Computed values

formula  symmetry  case  functional  remark  result  observed
Cs2YAsSe  P-6m2  uniaxial strain ε = +2.4% along [11-20]  PBEsol  -  lowest zone-centre optic mode frequency (negative when imaginary) -49.88 cm⁻¹  -
ScTaAl2  Pmn21  -1% biaxial strain in the (001) plane  PBEsol  -  largest Ta–ligand distance in the first coordination shell 2.975 Å; strain perpendicular to the (001) plane 0.923 %  -
HfSSe  P2/m  -  LDA  -  computed band gap Eg 0.25 eV  -
Hf2Ag  I4/mmm  -  optB86b-vdW  -  V/N 20.2 A^3/atom  -
V2S3Te  P3m1  -  optB88-vdW  -  magnetization M 0.21 μ_B/atom  -
Cs2RbCr2F9  P63/mmc  -  r2SCAN  -  magnetization M 0.00 μ_B/atom  -
HfFeSe  F-43m  +2.4% [111] uniaxial strain, lateral dimensions fixed  PBEsol  -  computed band gap Eg 0.00 eV  -
SnPtS2Te2  P2/m  (001) plane strained biaxially by -0.75%  PBEsol  -  average DOS within approximately ±0.2 eV of the Fermi level 0.254 states/eV per atom; E_strain 0.797 meV per atom; direction-averaged in-plane stress σip (positive for tension) -0.565 GPa  -
Co2PI  R-3m  -  PBEsol  -  density 7.611 g/cm^3; mean nearest-neighbour distance 2.357 Å; unit-cell edge length a 3.533 Å; lattice constant c 16.70 Å; ⟨d⟩ from the Co site to its 3 NNs 2.202 Å  -
Sr3Sn2O7  I4/mmm  -  RPBE  -  electron effective mass 0.34 m_e  -
Cd3TeO6  P21/c  (010) plane strained biaxially by +1.5%  PBEsol  -  unit-cell edge length a 5.599 Å; lattice parameter b 5.588 Å; lattice constant c 9.918 Å; density 7.269 g/cm^3; mean nearest-neighbour distance 2.034 Å; shortest O nearest-neighbour distance 1.943 Å  Cd3TeO6 (P21/c): a = 5.499, b = 5.639 Å (X-ray diffraction, on the paper's own axes)
B2 RuAl  Pm-3m  +2% uniaxial strain along [111]  PET-OMAD-S (machine-learned potential)  without LO-TO splitting  top zone-centre optical mode 322 cm⁻¹  -
Pt2GeSi  P4/mmm  at the lattice parameters of Ni2GeSi  WC  -  average DOS within approximately ±0.2 eV of the Fermi level 0.346 states/eV per atom; average Fermi velocity 8.489 10⁵ m/s  -
rock-salt NaCl  -  -  PBE  -  unit-cell edge length a 5.696 Å; density 2.101 g/cm^3; mean nearest-neighbour distance 2.848 Å  a = 5.64 Å, density = 2.17 g/cm³ (halite, from specific gravity)
Rb2Mg2SbBi  P4mm  uniaxial strain ε = +1% along [001]  PBE  -  V/N 36.1 A^3/atom  -
Nd2CuO4  I4/mmm  -  LDA (VWN)  -  average DOS within approximately ±0.2 eV of the Fermi level 2.968 states/eV per atom; spin polarization near the Fermi level 97.53 %; maximum atom-resolved spin moment 2.840 Bohr magnetons  ordered moment = 1.3 μB (for Nd, roughly, at 0.4 K, by neutron scattering, on a single crystal)
WMoO6  P4/mmm  pressurized to 4 GPa  vdW-DF-cx  -  average DOS within approximately ±0.2 eV of the Fermi level 0.104 states/eV per atom  -
Mg3ZnO4  R-3m  -  LDA  -  Voigt–Reuss–Hill shear modulus 112.2 GPa; Young's modulus E in the Hill approximation 280.1 GPa; elastic stiffness coefficient c11 352.7 GPa; elastic stiffness coefficient c12 105.8 GPa; elastic stiffness coefficient c13 96.45 GPa  -
SnGe5  P3m1  -  PBE  -  average DOS within approximately ±0.2 eV of the Fermi level 0.063 states/eV per atom  -
ScH2F  P4/mmm  -  PW91  -  lowest zone-centre optic mode frequency (negative when imaginary) -250.7 cm⁻¹  -
VSiC2  P3m1  -  PBE  doubtful: it includes the strain energy of another functional's geometry  enthalpy of formation 0.03 eV/atom  -
Cd3ZnS3Se  P3m1  -  LDA  -  elastic stiffness coefficient c33 108.9 GPa; elastic stiffness coefficient c44 16.19 GPa; Poisson's ratio (Voigt–Reuss–Hill average) 0.370; polycrystalline longitudinal sound velocity 4.264 km s⁻¹; transverse acoustic velocity vT in polycrystalline form 1.934 km s⁻¹; θD from elastic constants 225.9 K  -
Mg4ZnSe5  I4/m  -  PBE  -  computed band gap Eg 0.97 eV  -
Pb3Si5  Pmm2  +0.5% uniaxial strain along [100]  PBEsol  -  average DOS within approximately ±0.2 eV of the Fermi level 0.269 states/eV per atom; E_strain 0.067 meV per atom; uniaxial stress (tension positive) 0.226 GPa  -